Simulation summary

Compound  Space group  System  Functional  Remark  Result  lab value
PbLaO2F  P21/m  -  SevenNet-0 (machine-learned potential)  -  bulk modulus B0 37 GPa  -
CoIrW2  I4/mmm, tetragonal  -  vdW-DF-cx  -  calculated VBM–CBM gap 0.00 eV  -
Cd2SeTe  R-3m, rhombohedral  -  DFT (PBEsol)  -  lowest Γ-point phonon frequency excluding acoustic modes (imaginary reported as negative) 35.37 cm⁻¹  -
In2K3I5  I4/mmm, tetragonal  -  DFT (r2SCAN)  -  ρ_calc 3.727 g/cm3; average nearest-neighbor distance ⟨dNN⟩ 3.515 Å; a-axis length 4.979 Å; c-axis lattice parameter 35.28 Å; mean distance between the iodine site and the 6 closest atoms 3.523 Å  -
B6SbP5  P31m, trigonal  -  DFT (r2SCAN)  doubtful  mean clamped-ion dielectric constant 9.295; zero-frequency electronic refractive index (directional average) 3.049  -
SrSbNO2  Ima2, orthorhombic  -  rev-vdW-DF2  -  V/N 13.5 Å3/atom  -
zinc aluminate spinel  Fd-3m, cubic  -  PET-OMAD-S (machine-learned potential)  without LO-TO splitting  highest phonon wavenumber at q = 0 (without LO–TO splitting) 746 cm⁻¹  highest zone-centre phonon 758 cm⁻¹ (single crystal, Raman)
RuCoNbSi2  I-4m2, tetragonal  same cell size and shape as NbCoNiSi2  DFT (r2SCAN)  -  average nearest-neighbor distance ⟨dNN⟩ 2.347 Å; mean distance between the ruthenium site and the 4 closest atoms 2.238 Å  -
CGe2Pb4Si  I-42m, tetragonal  -  PET-MAD-S 1.6 (machine-learned potential)  -  bulk modulus B0 52 GPa  -
MgInBi  F-43m  -  DFT (LDA)  -  V/N 27.6 Å3/atom  -
AlCa3O  Pm-3m, cubic  uniaxially strained by +0.5% along [110]  HSE03  doubtful: the k-mesh, or the interpolation on it, may be too coarse  strain energy 0.188 meV per atom; uniaxial stress (+ tensile, − compressive) 0.526 GPa  -
Pd3S2  R32, rhombohedral  -  TM  -  V/N 16.9 Å3/atom  -